| compound | space group | system | theory | remark | result | measured |
|---|---|---|---|---|---|---|
| Cu3Au-type TaIr₃ | - | Zr substitutional on Ta, 1-in-8 replacement | r2SCAN | - | unit-cell edge length a 3.912 angstrom; average distance from the dopant site to its 12 nearest neighbors 2.796 angstrom; ΔV/V (per-atom volumes) 0.509 % | - |
| Ca1 Sb2 Zn2 | Amm2 | Sn substitutional on Sb (8-fold site), 1-in-12 replacement | r2SCAN | - | unit-cell edge length a 4.338 angstrom; b-axis length 4.270 angstrom; lattice parameter c 13.94 angstrom; average distance from the dopant site to its 8 nearest neighbors 2.991 angstrom; ΔV/V (per-atom volumes) -0.175 % | - |
| As1 Rh1 Zr1 | Pnma | Cu substitutional on Rh, with 25% copper | r2SCAN | - | unit-cell edge length a 6.616 angstrom; b-axis length 3.923 angstrom; lattice parameter c 7.602 angstrom; average distance from the dopant site to its 12 nearest neighbors 2.850 angstrom; ΔV/V (per-atom volumes) -0.384 % | - |
| chalcopyrite zinc silicon phosphide | I-42d | Ru substitutional on Zn, with 10% ruthenium | r2SCAN | - | unit-cell edge length a 5.388 angstrom; lattice parameter c 10.40 angstrom; average distance from the dopant site to its 4 nearest neighbors 2.296 angstrom; ΔV/V (per-atom volumes) -0.284 % | - |
| InGaAl2P4 | P2221 | - | r2SCAN | - | unit-cell edge length a 5.592 angstrom; b-axis length 11.12 angstrom; lattice parameter c 5.576 angstrom | - |
| MnCo2Ge | Fm-3m | Cr substituting for Ge, 1 in 8 | PBEsol | - | unit-cell edge length a 5.651 angstrom; average distance from the dopant site to its 8 nearest neighbors 2.424 angstrom; ΔV/V (per-atom volumes) -0.089 % | - |
| Mn5Fe5Ga2 | C2/m | - | PBEsol | doubtful | unit-cell edge length a 10.72 angstrom; b-axis length 3.556 angstrom; lattice parameter c 7.838 angstrom; conventional unit cell angle β 117.1 degrees | - |
| copper(I) tetracyanoborate | P-43m | Se substitutional on N, 1-in-16 replacement | r2SCAN | - | unit-cell edge length a 5.455 angstrom; average distance from the dopant site to its nearest neighbor 1.683 angstrom; ΔV/V (per-atom volumes) 3.883 % | - |
| As3 Ga4 N1 | Pm | P substitutional on N, 1-in-4 replacement | r2SCAN | - | unit-cell edge length a 6.302 angstrom; b-axis length 3.834 angstrom; lattice parameter c 6.649 angstrom; average distance from the dopant site to its 4 nearest neighbors 2.410 angstrom; ΔV/V (per-atom volumes) 3.041 % | - |
| RhNiAl2 | P4/mmm | Ge substituting for Al (site 1 of 2), 1 in 12 | r2SCAN | - | unit-cell edge length a 4.043 angstrom; lattice parameter c 9.296 angstrom; average distance from the dopant site to its 14 nearest neighbors 2.715 angstrom; ΔV/V (per-atom volumes) 0.321 % | - |
| Ga1 Mg2 N4 Sb1 | Pmn2₁ | Pb substitutional on Ga, 1-in-4 replacement | r2SCAN | - | unit-cell edge length a 6.686 angstrom; b-axis length 5.903 angstrom; lattice parameter c 5.405 angstrom; average distance from the dopant site to its 4 nearest neighbors 2.266 angstrom; ΔV/V (per-atom volumes) 3.886 % | - |
| Al8 Mo3 | C2/m | Sn substitutional on Al (site 2 of 4), 1-in-24 replacement | r2SCAN | - | unit-cell edge length a 9.208 angstrom; b-axis length 3.647 angstrom; lattice parameter c 10.10 angstrom; average distance from the dopant site to its 12 nearest neighbors 2.838 angstrom; ΔV/V (per-atom volumes) 1.488 % | - |
| H1 I1 O1 Pb1 | Pnma | Sb substitutional on Pb, with 12.5% antimony | HSE06 | - | unit-cell edge length a 7.974 angstrom; b-axis length 4.260 angstrom; lattice parameter c 10.63 angstrom; average distance from the dopant site to its 3 nearest neighbors 2.199 angstrom; ΔV/V (per-atom volumes) 0.847 % | - |
| As3 Ga1 In6 P4 | P1 | Sb substitutional on P (site 1 of 4), 1-in-8 replacement | r2SCAN | - | unit-cell edge length a 4.216 angstrom; b-axis length 5.976 angstrom; lattice parameter c 15.25 angstrom; average distance from the dopant site to its 4 nearest neighbors 2.733 angstrom; ΔV/V (per-atom volumes) 2.375 % | - |
| Ga1 Mg3 Y4 | P4/mmm | In substitutional on Mg (next to 6 Mg and 8 Y), 1-in-12 replacement | r2SCAN | - | unit-cell edge length a 3.735 angstrom; lattice parameter c 15.00 angstrom; average distance from the dopant site to its 14 nearest neighbors 3.497 angstrom; ΔV/V (per-atom volumes) -0.560 % | - |
| MnAuAg | I4mm | - | PBEsol | - | unit-cell edge length a 3.324 angstrom; lattice parameter c 8.664 angstrom; theoretical density 12.48 g cm⁻³; average nearest-neighbor distance ⟨d_NN⟩ 2.728 angstrom; smallest interatomic separation 2.713 angstrom | - |
| chalcopyrite CdGeAs2 | I-42d | Si substituting for As, 1 in 16 | r2SCAN | - | unit-cell edge length a 5.968 angstrom; lattice parameter c 11.31 angstrom; average distance from the dopant site to its 4 nearest neighbors 2.483 angstrom; ΔV/V (per-atom volumes) -0.267 % | - |
| Ag2 Al9 Ti1 | P4/mmm | Zn substitutional on Ag, 1-in-8 replacement | r2SCAN | - | unit-cell edge length a 3.964 angstrom; lattice parameter c 12.32 angstrom; average distance from the dopant site to its 12 nearest neighbors 2.821 angstrom; ΔV/V (per-atom volumes) -0.424 % | - |
| Be2 F8 K2 Sr1 | R-3m | Mg substitutional on Be, 1-in-8 replacement | HSE06 | - | unit-cell edge length a 5.511 angstrom; lattice parameter c 20.57 angstrom; average distance from the dopant site to its 4 nearest neighbors 1.831 angstrom; ΔV/V (per-atom volumes) 2.695 % | - |
| Hg6Zn11FeSe18 | P31m | - | r2SCAN | - | unit-cell edge length a 7.100 angstrom; lattice parameter c 20.54 angstrom | - |
| Be1 Cd1 Ge1 O4 | I-4 | B substitutional on Be, 1-in-5 replacement | r2SCAN | - | unit-cell edge length a 4.852 angstrom; lattice parameter c 7.224 angstrom; average distance from the dopant site to its 4 nearest neighbors 1.483 angstrom; ΔV/V (per-atom volumes) 0.529 % | - |
| Nb1 Se8 W3 | Pmm2 | - | r2SCAN+D3(BJ) | - | unit-cell edge length a 3.340 angstrom; b-axis length 12.94 angstrom; lattice parameter c 5.784 angstrom | - |
| Mg1 O4 Zn3 | P2₁/m | - | r2SCAN | - | unit-cell edge length a 5.203 angstrom; b-axis length 3.009 angstrom; lattice parameter c 9.974 angstrom | - |
| Ga3Al5Sb8 | R3m | Si substituting for Ga (site 2 of 3), 16.7% Si | r2SCAN | - | unit-cell edge length a 4.379 angstrom; lattice parameter c 84.60 angstrom; average distance from the dopant site to its 4 nearest neighbors 2.607 angstrom; ΔV/V (per-atom volumes) 0.113 % | - |
| Cd1 Se4 Y2 | I4₁/amd | P substitutional on Se, 1-in-16 replacement | PBEsol | - | unit-cell edge length a 8.170 angstrom; lattice parameter c 11.65 angstrom; average distance from the dopant site to its 4 nearest neighbors 2.690 angstrom; ΔV/V (per-atom volumes) -0.645 % | - |
| Cu2 S1 Se3 Si1 Zn1 | Cm | In substitutional on Zn, 1-in-4 replacement | r2SCAN | - | unit-cell edge length a 7.871 angstrom; b-axis length 7.825 angstrom; lattice parameter c 6.654 angstrom; average distance from the dopant site to its 4 nearest neighbors 2.711 angstrom; ΔV/V (per-atom volumes) 2.615 % | - |
| Mg2 Ni9 V1 | P4/mmm | Ti substitutional on vanadium, 1-in-4 replacement | r2SCAN | - | unit-cell edge length a 3.576 angstrom; lattice parameter c 10.74 angstrom; average distance from the dopant site to its 12 nearest neighbors 2.512 angstrom; ΔV/V (per-atom volumes) 0.441 % | - |
| Ag5 Au2 Zn4 | Cm | - | r2SCAN | - | unit-cell edge length a 9.128 angstrom; b-axis length 12.28 angstrom; lattice parameter c 9.665 angstrom | - |
| As3 Li1 Si2 | Imm2 | - | r2SCAN | - | unit-cell edge length a 3.832 angstrom; b-axis length 11.73 angstrom; lattice parameter c 5.745 angstrom; theoretical density 3.704 g cm⁻³; average nearest-neighbor distance ⟨d_NN⟩ 2.350 angstrom; mean nearest-neighbour (NN) distance of silicon for a coordination number of 4 2.372 angstrom | - |
| Co3 Fe1 Ga4 | P4/mmm | - | PBEsol | - | unit-cell edge length a 2.843 angstrom; lattice parameter c 11.35 angstrom | - |
| Zr2Si2TeSe | P4mm | S substituting for Se, 25% S | r2SCAN | - | unit-cell edge length a 3.623 angstrom; lattice parameter c 9.431 angstrom; average distance from the dopant site to its 4 nearest neighbors 2.680 angstrom; ΔV/V (per-atom volumes) -1.317 % | - |
| praseodymium arsenate | I4₁/a | - | PBEsol | - | unit-cell edge length a 5.121 angstrom; lattice parameter c 11.46 angstrom; theoretical density 6.182 g cm⁻³; average nearest-neighbor distance ⟨d_NN⟩ 1.830 angstrom | a = 5.126 Å (X-ray diffraction) |